Calculations on InGa5P3As3 (space group No. 6) (-3% uniaxial strain along [100]) with HSE06@PBE yield a computed bandgap of 1.54 eV.

Calculations on Ta3Mo2CrN6 (space group No. 12) (-2.25% biaxial strain in the (001) plane) with GGA-PBEsol yield a computed bandgap of 0.00 eV.

With PBE0@PBE, we obtain for ZrMoO5 (space group No. 6) (-1% biaxial strain in the (010) plane) a computed bandgap of 2.86 eV.

Calculations on rock-salt lithium bromide (space group No. 225) (at 15 GPa) with HSE yield a computed bandgap of 6.91 eV. In experiments on LiBr (NaCl structure, Fm-3m) at ambient pressure, the band gap is 7.95 eV.

With LDA, we obtain for Cd5ZnTe6 (space group P3m1) (+0.75% biaxial strain in the (11-20) plane) a computed bandgap of 0.57 eV.

Calculations on smithsonite (ZnCO3) (space group R-3c) (+1.6% biaxial strain in the (0001) plane) with GGA-PBEsol yield a computed bandgap of 3.67 eV.

With SCAN, we obtain for Mg4Se3Te (space group No. 8) (+3% biaxial strain in the (001) plane) a computed bandgap of 2.62 eV.

With GGA-PBEsol, we obtain for InAsNi2O6 (space group R3) (on the lattice of InSbNi2O6) (remark: doubtful: the gap is so narrow that the bands may be crossed or inverted) a computed bandgap of 0.06 eV.

With LAK, we obtain for full-Heusler NbFe2Al a computed bandgap of 0.91 eV.

Calculations on 1T-platinum ditelluride (+3% uniaxial strain along [0001]) with r2SCAN+rVV10 yield a computed bandgap of 0.00 eV. Measurements on PtTe2 (1T monolayer, P-3m1) find a band gap of 0.51 eV (monolayer, film, scanning tunneling spectroscopy).

With HSE06@PBE, we obtain for Hf2Sn2SeS7 (space group No. 1) (+1.5% biaxial strain in the (001) plane, other dimensions held) (remark: doubtful: the step to a band edge, which was taken from another method's bands, may not hold here) a computed bandgap of 0.50 eV.

Calculations on PZO (PbZrO3) (space group No. 99) (on the lattice of PbTiO3) with GGA-PBEsol yield a computed bandgap of 2.06 eV.

Calculations on TaWN2 (space group No. 156) with SCAN yield a computed bandgap of 0.00 eV.

Calculations on SiGe (space group No. 164) with r²SCAN yield a computed bandgap of 0.68 eV. Measurements on Si0.5Ge0.5 (alloy, amorphous) find an optical gap of 1.43 eV (film, hydrogenated a-Si,Ge:H, about 50 at.% Ge, magnetron sputtered, Tauc plot).

With PBE0, we obtain for chromium sulfur bromide (CrSBr) (space group No. 59) (spins ferromagnetic) a computed bandgap of 2.50 eV. Experimentally, CrSBr (Pmmn) has a band gap of 1.5 eV (approximate).

Calculations on stannic oxide (SnO2) (space group No. 180) with B3LYP yield a computed bandgap of 3.88 eV. As measured, SnO2 (P42/mnm) has a band gap of 3.6 eV (n-type).